Calculations on Ta2C in Pbcn with PBEsol+DMFT at 600 K with a fixed double counting, paramagnetic yield an energy gap from paramagnetic DMFT of 0.0 eV, a ratio of the DMFT effective mass to the band mass of 1.06, a DMFT electronic specific heat coefficient per formula unit of 2.3 mJ/(mol K²), a max. local √⟨m_z²⟩ (DMFT) of 1.65 μ_B and a largest PM-state long-lived site magnetic moment along one axis calculated with DMFT of 0.00 μ_B. When Ta2C (hexagonal) is measured, the band gap is 0 eV (metallic, no gap).
With r2SCAN+rVV10, we obtain for Mg5O4(OH)2 in R-3m a compression modulus of 111 GPa.
Calculations on Zr15VO32 in P1 with r2SCAN+DMFT on the frontier bands at 600 K yield an instantaneous m_loc along one axis (DMFT, frontier bands) of 1 μ_B.
Calculations on Mg3BN3 in P4/mmm with r2SCAN yield an average volume per atom of 10.8 A^3/atom. When Mg3BN3 (P63/mmc) is measured, the volume is 12.46 Å³/atom (diffraction).
Calculations on SeS7 in P-1 with r2SCAN+rVV10 yield a magnetization M of 0.00 Bohr magnetons per atom.
With r2SCAN, we obtain for NaYBeF6 in P21/m an average volume per atom of 12.3 A^3/atom.
Calculations on La3BeCrS7 in P63 with HSE06 yield a theoretical E_g^dir of 2.18 eV.
Calculations on the (0001) surface of NaMg4As3 in R-3m with r2SCAN yield a specific surface energy of 0.39 J m⁻².
With DD-r2SCANH with spin-orbit coupling, we obtain for wurtzite-derived Mg2SbN3 a theoretical electronic band gap of 3.33 eV.
With r2SCAN, we obtain for the (0001) surface of ScInS2 in P63/mmc a specific surface energy of 0.07 J m⁻².
With r2SCAN, we obtain for Ti3ZnO in Pm-3m an average volume per atom of 13.7 A^3/atom.
Calculations on Nd3CuSi3 in Imm2 with ab initio molecular dynamics (r2SCAN, at a learned potential's melting point) yield a volume of the solid at the calculated melting point from ab initio molecular dynamics of 24.01 A^3/atom.